Simulation summary

GeSe2 (space group I41/amd) was studied in HISS, where its volume per atom equals 21 Å^3/atom. Within SCAN, LiNbOsSi (space group F-43m) is found to have a volume per atom of 14 Å^3/atom. PbO2 (space group Pnma) was studied in DFT (r2SCAN), where its volume per atom equals 13 Å^3/atom. Experiment gives PbO2 (P42/mnm) a volume of 13.88 Å³/atom (diffraction). Zr2C (space group P-31m) was studied in PET-OMAD-S (machine-learned potential), where its volume per atom equals 16 Å^3/atom. LuGaAl2O6 (space group R3m) was studied in DFT (PBEsol), where its volume per atom equals 11 Å^3/atom. Within r2SCAN-L, Zr2MoAu (space group Fm-3m) is found to have a volume per atom of 19 Å^3/atom. ZnHgS2 (space group Pmn21) (+0.75% biaxial strain in the (001) plane) was studied in DFT (r2SCAN), where its volume per atom equals 24 Å^3/atom. rucklidgeite (PbBi2Te4) (space group R-3m) was studied in GFN1-xTB (tight binding), where its volume per atom equals 30 Å^3/atom. AgAlS2 (space group R-3m) was studied in DFT (r2SCAN), where its volume per atom equals 20 Å^3/atom. Experiment gives AgAlS2 (P3m1) a volume of 18.14 Å³/atom (diffraction). LaCuIn3 (space group Fmm2) was studied in HISS+SOC, where its volume per atom equals 24 Å^3/atom. GaSb3Se4Te2 (space group R3m) was studied in rVV10, where its volume per atom equals 29 Å^3/atom. BeCN2 (space group I-4m2) was studied in DFT-LDA, where its volume per atom equals 9 Å^3/atom. C15 Cr2Zr was studied in PET-OMat-S (machine-learned potential), where its volume per atom equals 15 Å^3/atom. In experiments on Cr2Zr (Fd-3m), the volume is 15.65 Å³/atom (diffraction). In3AlP3As (space group Pmm2) was studied in PBEsol+D3, where its volume per atom equals 24 Å^3/atom. GaAl2P3 (space group Imm2) (under uniaxial strain of +2% in the [100] direction) was studied in GFN1-xTB (tight binding), where its volume per atom equals 22 Å^3/atom. Within DFT (PBEsol), Cs2SrCaBr6 (space group Fm-3m) is found to have a volume per atom of 38 Å^3/atom. SnGe (space group P63mc) was studied in DFT (r2SCAN), where its volume per atom equals 29 Å^3/atom. ZrSi (space group Fm-3m) was studied in MS2, where its volume per atom equals 20 Å^3/atom. When ZrSi (Cmcm) is measured, the volume is 17.49 Å³/atom (diffraction). Within DFT (PBEsol), Sc2HfInC (space group P4/mmm) is found to have a volume per atom of 18 Å^3/atom. Within DFT (PBEsol), InAl3P4 (space group P3m1) is found to have a volume per atom of 22 Å^3/atom. Within SevenNet-l3i5+D3(BJ) (machine-learned potential), Sr3CaS4 (space group Pm-3m) is found to have a volume per atom of 26 Å^3/atom. WPtAg (space group P4/nmm) (+2.4% biaxial strain in the (001) plane) was studied in DFT (PBEsol), where its volume per atom equals 16 Å^3/atom. Within DFT (r2SCAN), full-Heusler ScCo2Sn is found to have a volume per atom of 15 Å^3/atom. Measurements on it find a volume of 14.81 Å³/atom (diffraction). SnGe7C4 (space group P3m1) (under uniaxial strain of +0.5% in the [11-20] direction) was studied in hybrid DFT (HSE06), where its volume per atom equals 16 Å^3/atom.